DFT results

AgLaMgCa (space group P4mm) by PET-MAD-S 1.6 (machine-learned potential) -> single-crystal elastic constant C44 24.05 GPa, ν (Hill average) 0.319, polycrystalline longitudinal sound velocity 3.419 km/s, polycrystalline transverse sound velocity 1.764 km/s, Debye temperature derived from elastic moduli 191.8 K
NiCa6As2 (space group P-62m) by PBEsol -> formation energy from the elements -0.6 eV atom⁻¹
Zn2PdLaSi (space group Imm2) by HISS -> N(E) within ~0.2 eV of E_F 0.358 states/eV per atom
Ni7Ge4 (space group P-6m2), Vac_Ni^{×} center (site 1 of 4), 33-atom cell by LDA -> N(E) within ~0.4 eV of E_F 0.544 states/eV per atom
RuCs2O2Cl4 (space group I4/mmm), (100) slab, 14.5 Å film by PBEsol -> theoretical bandgap energy 1.1 eV
CdPo (space group F-43m), (110) slab, 7.1 Å film by r2SCAN -> electron affinity χ 3.8 eV
Fe (space group Fm-3m) by PBEsol (remark: doubtful) -> V/N 10 Å³ per atom [measured: volume = 11.58 Å³/atom (diffraction)]
Al7NiRu6 (space group R-3), Hg_Al center (next to 2 Ni and 6 Ru), 1 in 14 by r2SCAN -> unit-cell edge length a 11.21 Å, cell length c 5.144 Å, mean distance between the dopant and its 8 nearest neighbours 2.629 Å, relative variation of the volume per atom 1.992 %
HgAg2GeSSe3 (space group Cm), (010) slab, 16.6 Å film by LDA -> ionisation energy 5.9 eV
BaGa3 (space group P63/mmc), (10-11) surface, 3.6 Å film by PBEsol -> surface energy σ 0.6 J m⁻²
Sc6Sb5Se (space group C2/m), (010) surface, 6.1 Å film by PBEsol -> surface energy σ 1.2 J m⁻²
Al4Ni3Co3Ta2 (space group I4/mmm) by r2SCAN -> theoretical bandgap energy 0.0 eV
YGe2NbO6 (space group Amm2), (010) surface, 9.3 Å film by LDA (remark: doubtful: it includes the strain energy of another functional's geometry) -> surface energy σ 0.8 J m⁻²
Al4PdPt3Ca2 (space group P-4m2), Vac_Pd^{×} center, 40-atom cell, from the pure elements by r²SCAN+D3(BJ) -> ΔE_f 1.2 eV
Ca4LaSe5 (space group I4/mmm), (001) surface, 14.8 Å film by r2SCAN -> average nearest-neighbor distance ⟨d_NN⟩ 2.943 Å, z_max − z_min of the slab's atomic positions 12.09 Å, minimum nearest-neighbour distance 2.882 Å
Ba2Pd4SbS7 (space group P1), far pair by HSE06 (remark: doubtful: the moment doesn't fit the electron count, so bands are partly filled on this k-mesh) -> theoretical HOMO-LUMO gap 0.000 eV, net μ_spin per cell 1 μB, maximum spin magnetic moment on a single atom 0.376 μB
Ti2TaBi (space group P4/mmm) by PET-OMAD-S (machine-learned potential) -> single-crystal elastic constant C44 51.97 GPa, ν (Hill average) 0.343, polycrystalline longitudinal sound velocity 3.910 km/s, polycrystalline transverse sound velocity 1.910 km/s, Debye temperature derived from elastic moduli 241.2 K
Al2WV3C2 (space group P3m1) by HSE06 -> N(E) within ~0.2 eV of E_F 0.416 states/eV per atom
InPt6Sc (space group P4/mmm), Al_In center, 1 in 4 by r2SCAN -> N(E) within ~0.4 eV of E_F 0.574 states/eV per atom
Pt4Rh4Mo (space group I4/mmm), (100) slab, 8.2 Å film by r2SCAN -> average nearest-neighbor distance ⟨d_NN⟩ 2.649 Å, z_max − z_min of the slab's atomic positions 6.747 Å, minimum nearest-neighbour distance 2.603 Å
GaCuZr4 (space group I422), Cu_Zr^{×} center, 24-atom cell, from the pure elements by PBEsol -> ΔE_f 1.3 eV
monoclinic NbAlO4, Zr_Al center, 1 in 6 by HSE06 -> substitution energy 0.3 eV
Zn3SrSb3 (space group R-3), Zn_Sb^{×} center, 28-atom cell, from the pure elements by HSE06 (remark: doubtful: it includes the strain energy of another functional's geometry) -> ΔE_f 0.9 eV
Sc6S5 (space group C2/m), (110) slab, 5.2 Å film by HSE06 -> workfunction 2.9 eV
Zn4PtY5 (space group P4/mmm), (101) slab, 6.9 Å film by HSEsol -> workfunction 3.4 eV
AgZrHf2N (space group P4/mmm), Hf_Zr^{×} center, 30-atom cell by r2SCAN -> average displacement of first-nearest-neighbor atoms away from the defect site -0.037 Å, largest atomic shift in the host crystal 0.037 Å
Nb4Ba5O15 (space group P-3m1), Cd_Nb center (3-fold site), 1 in 4 by r2SCAN -> unit-cell edge length a 5.816 Å, cell length c 12.04 Å, mean distance between the dopant and its 3 nearest neighbours 2.257 Å, relative variation of the volume per atom 2.072 %
Ni2CoTe2 (space group Ibam), (010) slab, 10.4 Å film by HSE06 (remark: doubtful: it includes the strain energy of another functional's geometry) -> surface energy σ 0.4 J m⁻²
In4AlP3Sb2 (space group I-4m2) by PET-OMat-S (machine-learned potential) -> Voigt–Reuss–Hill shear modulus 26.21 GPa, E_VRH 66.99 GPa, single-crystal elastic constant C11 90.59 GPa, single-crystal elastic constant C12 22.11 GPa, single-crystal elastic constant C13 38.90 GPa, single-crystal elastic constant C33 72.22 GPa
Sb3AsS6, neutral As-on-Sb antisite (3-fold site) in a sheet, 40-atom cell, from the pure elements by r2SCAN (remark: doubtful: it includes the strain energy of another functional's geometry) -> ΔE_f 0.3 eV
ZrMnO3 (space group R3c), Zr_Mn^{×} center, 40-atom cell, from the pure elements by optB88-vdW (remark: doubtful: it includes the strain energy of another functional's geometry) -> ΔE_f -1.6 eV
La2Ca3 (space group R-3m), Vac_La^{×} center, 35-atom cell by PBEsol -> N(E) within ~0.4 eV of E_F 1.406 states/eV per atom